DFT results

Pt4GeSi (P4/mmm) / HISS / electronic density of states near the Fermi level (within about 0.2 eV): 0.188 states/eV per atom
Sn2CdSrO6 (No. 146) / PBEsol+D3(BJ) (remark: doubtful: it includes the strain energy of another functional's geometry) / formation energy: -2.0 eV atom⁻¹
Ra2SrCaBr8 (C2/m), +3% uniaxial strain along [010] / r2SCAN+rVV10+SOC / calculated electronic band gap: 4.5 eV
NbMo3 (No. 63), keeping the Ta3Nb lattice / DFT-PBEsol / calculated electronic band gap: 0.0 eV
Mo5Ta (No. 10), +2% uniaxial deformation along [100], cell otherwise fixed / DFT (r2SCAN) / mean nearest-neighbour (NN) spacing: 2.739 Å / shortest Ta–neighbor distance in the first coordination shell: 2.758 Å / maximum distance from Ta to its first-shell neighbors: 2.795 Å
Sn2HfTe6 (No. 164) / r2SCAN+D3(BJ) / average volume per atom: 32 Å³/atom
Sc2Ge2Se7 (C2/m) / DFT-PBEsol / B_0: 42 GPa
SrMg5Bi4 (P-3m1) / DFT (r2SCAN) / ρ: 5.806 g/cc / mean nearest-neighbour (NN) spacing: 2.995 Å / a: 4.735 Å / c: 15.39 Å / Bi-site bond distance averaged over the first neighbor shell: 3.002 Å
SrO2 (strontium peroxide) (No. 63) / PBEsol+D3 (remark: doubtful: it relaxed to a cell whose proportions differ from the given one's by over 8%; without LO-TO splitting) / ω_max(Γ): 874 cm⁻¹ [experiment: SrO2 (I4/mmm): highest zone-centre phonon = 865 cm⁻¹ (powder, Raman)]
SnKAs (No. 160) / DFT-PBEsol / average volume per atom: 31 Å³/atom [experiment: SnKAs (P63mc): volume = 31.13 Å³/atom (diffraction)]
GaSe (gallium selenide) (No. 12) / HSE06+D3(BJ) / average volume per atom: 24 Å³/atom [experiment: GaSe (P63/mmc): volume = 24.24 Å³/atom (diffraction)]
AlAuV (No. 194) / DFT-PBEsol (remark: not the ground state) / lowest q = 0 optical phonon frequency ν_opt (minus sign if imaginary): 75.23 cm⁻¹
Ga4Co6VMn (No. 12) / DFT (LDA) / net magnetization: 0.5 μB/atom
BeZnSi2Bi4 (I-4) / PET-MAD-S 1.6 (machine-learned potential) (remark: without LO-TO splitting) / ω_max(Γ): 424 cm⁻¹
Mg4Rb2KCsSb4 (No. 107) / AM05 / average volume per atom: 34 Å³/atom
GeS2 (I-42d), at 6 GPa / DFT-PBEsol (remark: without LO-TO splitting) / ω_max(Γ): 413 cm⁻¹